Simulation summary

compound	symmetry	case	observed	functional	result
CuYTe2	I-42d	-	-	HSE06	calculated direct gap Eg,dir 2.233 eV
In3AlP4	R3m	-	In3AlP4 (alloy, P63mc): band gap = 2.05 eV (nanostructure, 300 K, cathodoluminescence)	HISS	calculated direct gap Eg,dir 2.351 eV
In4AlP5	I-4m2	-	Al0.2In0.8P (P63mc): band gap = 1.8 eV (nanostructure, 300 K, broad cathodoluminescence peak assigned to the shell)	GAM	calculated direct gap Eg,dir 1.372 eV
Zr2N2Se	P63/mmc	+0.5% isotropic strain within the (0001) plane	-	HISS	calculated direct gap Eg,dir 2.918 eV; ΔE vs. the undeformed cell 0.835 meV/atom; mean in-plane stress σ∥ (positive = tensile) 1.760 GPa
NaAgCl2	P-4m2	-	-	HSE06	calculated direct gap Eg,dir 3.849 eV
Li2SiSe3	Imm2	at the lattice parameters of Li2GeSe3	-	SG4	calculated direct gap Eg,dir 0.808 eV
Mg2SeTe	P3m1	-	-	HSE06	calculated direct gap Eg,dir 2.632 eV
tin(II) bromide	C2/m	-	SnBr2 (Pnma): band gap = 3.4 eV (powder, 300 K, diffuse reflectance)	HSE06	calculated direct gap Eg,dir 2.761 eV
SrGe2Te3	P-3m1	-	-	GW (G0W0@PBE)	calculated direct gap Eg,dir 1.475 eV
Ba4Y3LuO10	Cm	-3% isotropic strain within the (010) plane	-	HSE06	calculated direct gap Eg,dir 3.966 eV
Mg2CdZn3Te6	P3m1	+2.4% isotropic strain within the (0001) plane	-	mTASK	calculated direct gap Eg,dir 2.353 eV
Li2HfCl6	R-3	-3% uniaxial strain along [11-20], other dimensions held	-	DD-r2SCANH	calculated direct gap Eg,dir 7.443 eV
InGa5P4As2	P3m1	at the lattice parameters of InAl5P4As2	-	SCAN	calculated direct gap Eg,dir 0.694 eV
MgHg4Se4Te	I-4m2	+2.4% isotropic strain within the (001) plane	-	HSE06	calculated direct gap Eg,dir 0.294 eV
PbCd4Se5	Imm2	-	-	GLLB-SC	calculated direct gap Eg,dir 2.388 eV
Cs2LiInCl6	P-3m1	-	-	HSE06	calculated direct gap Eg,dir 5.099 eV